PET-OMat-S (machine-learned potential) predicts that MoSnS2Te2 in C2 (remark: doubtful: the cell is unstable against strain in DFT) has a shear modulus (Hill average) of 3.67 GPa, a Young's modulus (Hill average) of 9.26 GPa, a Poisson's ratio (Hill average) of 0.264, a longitudinal speed of sound in a polycrystal of 1.723 km/s, a transverse speed of sound in a polycrystal of 0.976 km/s and an elastic Debye temperature of 95.78 K.
MS1 gives Zr2Tl in I4/mmm a formation energy of -0.22 eV per atom.
HSE06 gives Ga5P2Sb3 in Imm2 a computed smallest direct gap of 0.840 eV. Experimentally, GaP0.40Sb0.60 (alloy, zinc blende, F-43m) has a band gap of 1.04 eV (film, 300 K, spectroscopic ellipsometry).
LDA predicts that Sn2Si3C4Ge in R3m has a volume of 13.9 Å³ per atom.
PBEsol predicts that CsLiZnO2 in I-4m2 has a mean electron effective mass of 0.33 electron masses.
HSE06 gives chalcopyrite copper gallium telluride in I-42d (+1.5% [001] uniaxial strain, lateral dimensions fixed) a lowest optical phonon at the zone centre (negative if imaginary) of 58.65 cm⁻¹.
HSE06 gives SrS2 in C2/c (on the lattice of SrSe2) a computed band gap of 2.63 eV. In the lab, SrS2 (C2/c) shows a band gap of 2.47 eV (nanostructure, diffuse reflectance).
r2SCAN gives CaScCu2Si2 in P-3m1 a density of 4.219 g/cm³, a mean distance to the nearest neighbour of 2.582 Å, a lattice constant a of 4.138 Å, a lattice constant c of 7.121 Å and a mean distance from the Si site to its 10 nearest neighbours of 2.800 Å.
rVV10 gives H2AlCoO4 in Cm a computed band gap of 0.79 eV.
r2SCAN gives BaRhAsO6 in P312 a largest spin moment on one atom of 0.970 μB.
PET-OMat-S (machine-learned potential) gives CaY2Ru in P4/mmm a formation energy of -0.19 eV per atom.
r2SCAN gives Al4PAs3 in R3m a computed band gap of 1.73 eV.